crystal & space group & method & theoretical least direct gap with spin-orbit coupling [eV] & experimental value \\
\hline
IrS$_2$ & Pnma, no. 62 & DFT (r2SCAN) & 0.73 & optical gap 0.9 eV (298 K) \\
KZn4Sb3O12 & R3 & DFT (r2SCAN) & 2.67 & - \\
Sb$_2$S$_3$ & P2$_1$/c, no. 14 & r2SCAN+rVV10 & 1.80 & Sb2S3 (Pnma): smallest direct gap 1.72 eV (single crystal, direct, optical absorption) \\
Zn$_2$Te$_3$O$_8$ & C2/c, no. 15 & DFT (r2SCAN) & 3.86 & - \\
LaAgOTe & P4/nmm, no. 129 & DFT (r2SCAN) & 1.81 & - \\
Li$_2$SnS$_3$ & C2/c, no. 15 & DFT (r2SCAN) & 1.84 & band gap 2.38 eV (monoclinic) \\
Zn2TaN3 & Cmc21 & DFT (r2SCAN) & 2.69 & - \\
CsYZnTe$_3$ & Cmcm, no. 63 & r2SCAN+rVV10 & 1.52 & - \\
TlAlMo$_2$O$_8$ & P$\bar{3}$m1, no. 164 & DFT (r2SCAN) & 4.30 & - \\
KSn$_2$Cl$_5$ & I4/mcm, no. 140 & r2SCAN+rVV10 & 3.23 & - \\
Sr$_6$CaHf(BO$_3$)$_6$ & R$\bar{3}$, no. 148 & DFT (r2SCAN) & 5.33 & - \\
BiSb$_3$S$_6$ & P2$_1$/m, no. 11 & r2SCAN+rVV10 & 0.96 & - \\
IrSbTe & P2$_1$3, no. 198 & DFT (r2SCAN) & 1.22 & - \\
Bi3InO7 & C2221 & DFT (r2SCAN) & 0.31 & - \\
LiNbO3-type ZnSnO$_3$ & R3c, no. 161 & DFT (r2SCAN) & 1.99 & band gap 3.4 eV \\
Ba$_4$In$_2$Te$_2$Se$_5$ & P4/mbm, no. 127 & r2SCAN+rVV10 & 2.05 & - \\
BaLa$_2$WO$_7$ & P2$_1$/c, no. 14 & DFT (r2SCAN) & 3.40 & - \\
AgAlTeS & Cc, no. 9 & r2SCAN+rVV10 & 1.90 & - \\
La$_2$Hf$_2$O$_7$ & Cmc2$_1$, no. 36 & DFT (r2SCAN) & 4.49 & - \\
Bi$_2$(SeO$_4$)(TeO$_3$)$_2$ & C2/c, no. 15 & DFT (r2SCAN) & 3.75 & - \\
Ta$_2$O$_5$ & Pmma, no. 51 & DFT (r2SCAN) & 3.14 & Ta2O5 (Amm2): band gap 4.0 eV (powder, diffuse reflectance) \\
Cs2AgSbCl6 double perovskite & Fm-3m & r2SCAN+rVV10 & 2.57 & - \\
Pt2SnS6 & C2/m & r2SCAN+rVV10 & 1.69 & - \\
Cu$_2$WS$_4$ & P$\bar{4}$2m, no. 111 & r2SCAN+rVV10 & 1.87 & - \\